Computed values

At the PBEsol level, hafnium zirconium carbide (Hf3Zr2C5) [R-3m, #166] (uniaxially strained by +2% along [0001], zero transverse strain) shows a density of electronic states g(E) within roughly 0.2 eV on either side of the Fermi level of 0.150 states/eV per atom, a total energy per atom referenced to zero strain of 7.013 meV atom⁻¹ and an applied uniaxial stress (σ > 0 for tension) of 9.116 GPa.

At the PBEsol level, cadmium mercury selenide (Cd4HgSe5) [I-4m2, #119] (+2% isotropic strain within the (100) plane) shows a total energy per atom referenced to zero strain of 5.058 meV atom⁻¹ and a ⟨σ∥⟩ (tension positive) of 1.521 GPa.

According to mBJ, thallium magnesium zinc hydride (Tl2MgZnH6) [Fm-3m, #225] has a directionally averaged hole effective mass (harmonic mean) of 0.516 m_e.

At the MACE-MPA-0 (machine-learned potential) level, yttrium gallium nitride (YGa3N4) [Cmmm, #65] (with the lattice vectors of YSc3N4) shows a minimum optical phonon frequency ω_min at the Γ point (imaginary modes negative) of -214.2 cm^-1.

According to PBEsol, nickel aluminum arsenide (Ni4AlAs3) [P-3m1, #164] (P-3m1 chemical order, 12% hetero-pairs) has a volumetric mass density of 7.318 g/cm3, an average nearest-neighbor distance ⟨dNN⟩ of 2.395 Å, an a of 3.606 Å and a lattice parameter c of 19.61 Å.

According to MACE-MPA-0 (machine-learned potential), a sheet of PtS2 (on the lattice of PtSe2) has a minimum optical phonon frequency ω_min at the Γ point (imaginary modes negative) of 278.4 cm^-1.

At the PW91 level, tin silicide (SnSi7) [Cm, #8] ([100] axis strained uniaxially by +4.5%) (remark: doubtful: the gap is so narrow that the bands may be crossed or inverted) shows a calculated electronic band gap of 0.03 eV.

According to PBEsol, cesium potassium fluoride (CsKF2) [P4/mmm, #123] (remark: without LO-TO splitting) has a highest-frequency Γ mode without LO–TO splitting of 205 cm^-1.

According to TPSS, Ni2Co2SiGe [P3m1, #156] has a density of electronic states g(E) within roughly 0.2 eV on either side of the Fermi level of 0.697 states/eV per atom, a spin polarisation in the vicinity of the Fermi level of -19.96 % and a max. atomic spin moment ms of 0.361 Bohr magnetons.

According to PBEsol, barium hafnium tin oxide (Ba3HfSn2O9) [P4/mmm, #123] (uniaxially strained by +1% along [110], zero transverse strain) has a directionally averaged hole effective mass (harmonic mean) of 1.825 m_e, a total energy per atom referenced to zero strain of 1.057 meV atom⁻¹ and an applied uniaxial stress (σ > 0 for tension) of 2.803 GPa.

At the PBE level, hafnium tungsten nitride (HfW2N3) [I4/mmm, #139] shows a ΔEf of -0.37 eV per atom.

At the PBE+U level, sodium cobalt vanadium oxide (Na2CoV3O10) [Pm, #6] shows a max. atomic spin moment ms of 2.890 Bohr magnetons.

According to PBE, lithium manganese(II) phosphate [I-4, #82] has a max. atomic spin moment ms of 4.455 Bohr magnetons and an energy relative to the Pnma phase of -1.89 meV atom⁻¹. In experiments on LiMnPO4 (olivine, Pnma), the ordered moment is 5.2 μB (for Mn, neutron diffraction).

At the LDA level, Sn2SSe [Amm2, #38] (-3% isotropic strain within the (001) plane) shows a volume of 22.6 Å3/atom.

According to PET-MAD-S 1.6 (machine-learned potential), Tl2ClBr [P4/mmm, #123] has an elastic modulus C44 of 5.93 GPa, a Hill-averaged Poisson ratio of 0.330, a longitudinal acoustic velocity (polycrystalline average) of 2.176 km s⁻¹, a S-wave velocity of the polycrystalline material of 1.097 km s⁻¹ and a θD from elastic constants of 117.5 K.

At the r2SCAN level, barium calcium hafnium oxide (BaCaHf2O6) [P4/mmm, #123] shows a bulk modulus B0 of 173 GPa.

According to optB88-vdW, α-gallia (+3% isotropic strain within the (0001) plane) has a calculated Eg (direct) of 2.279 eV. Experimentally, unstrained Ga2O3 (corundum, R-3c) has a smallest direct gap of 5.32 eV.

According to rSCAN, hafnium zirconium titanium oxide (HfZr2TiO8) [Pmm2, #25] (remark: doubtful: it includes the strain energy of another functional's geometry) has a ΔEf of -3.61 eV per atom.

At the PBEsol level, Nb2O5 [Pbam] shows a volumetric mass density of 3.657 g/cm3, an average nearest-neighbor distance ⟨dNN⟩ of 1.848 Å, an a of 5.639 Å, a lattice parameter b of 12.08 Å, a lattice parameter c of 3.543 Å and a minimum nearest-neighbour distance for Nb of 1.797 Å. In experiments on Nb2O5 (phase not stated), the density is 4.7 g/cm³.

At the PBE level, tantalum niobium boride (TaNb2B2) [P4/mbm, #127] (+1.5% isotropic strain within the (001) plane) shows a density of electronic states g(E) within roughly 0.2 eV on either side of the Fermi level of 0.294 states/eV per atom, a total energy per atom referenced to zero strain of 8.986 meV atom⁻¹ and a ⟨σ∥⟩ (tension positive) of 7.621 GPa.

According to PBEsol, Hf2CN [P4/mmm, #123] (-0.8% isotropic strain within the (001) plane) has a volume of 11.6 Å3/atom.

At the optB88-vdW level, WSSe [R3m, #160] shows a calculated Eg (direct) of 1.656 eV. In experiments on WSSe (alloy, P63/mmc), the optical gap is 1.77 eV (1 layer, micro-photoluminescence peak).

According to GFN1-xTB (tight binding), Ga3In2P4As [Imm2, #44] (+1.6% isotropic strain within the (010) plane) has a volume of 24.3 Å3/atom.

At the vdW-DF-cx level, GaAlN2 [Cm] shows a volume of 11.1 Å3/atom.

At the LAK level, tetrataenite (FeNi) ([001] axis strained uniaxially by +0.75%) shows a net magnetic moment μ of 1.80 μB/atom. Experimentally, unstrained Fe0.5Ni0.5 (alloy, Fm-3m) has a saturation moment per atom of 1.65 μB (magnetisation).

At the AM05 level, sodium manganese(III) oxide [P-1, #2] (under 4.5 GPa) shows a max. atomic spin moment ms of 3.512 Bohr magnetons. Experiment gives NaMnO2 (P-1) at ambient pressure an ordered moment of 2.92 μB (for Mn, neutron powder diffraction).

According to PBEsol, B3Sb2As [Imm2, #44] (+1.5% isotropic strain within the (001) plane) has a d_max from B to its first coordination shell of 2.284 Å and an out-of-plane strain normal to (001) of -0.923 %.

At the rSCAN level, GaScAl2O6 [Pmma] (Pmma order with 67% unlike pairs) (remark: doubtful: it includes the strain energy of another functional's geometry) shows a ΔEf of -3.07 eV per atom.

According to LDA, scandium iron silicide (Sc3Fe2Si3) [Cmcm, #63] (sheared by +3.38% between the [100] and [010] axes) has an average nearest-neighbor distance ⟨dNN⟩ of 2.419 Å, a distance from silicon to the closest atom in its first coordination shell of 2.211 Å and a d_max from Si to its first coordination shell of 3.021 Å.

According to PBE+D3(BJ), Sc2Sb2Se3Te3 [Cm, #8] has a calculated Eg (direct) of 0.856 eV.

According to PBEsol, SrPbTi2O6 [P4mm] has a calculated electronic band gap of 1.51 eV. Experiment gives Pb0.5Sr0.5TiO3 (alloy) an optical gap of 3.55 eV (film).

According to PBE, CuAs2O4 [P42/mbc] has a max. atomic spin moment ms of 0.636 Bohr magnetons.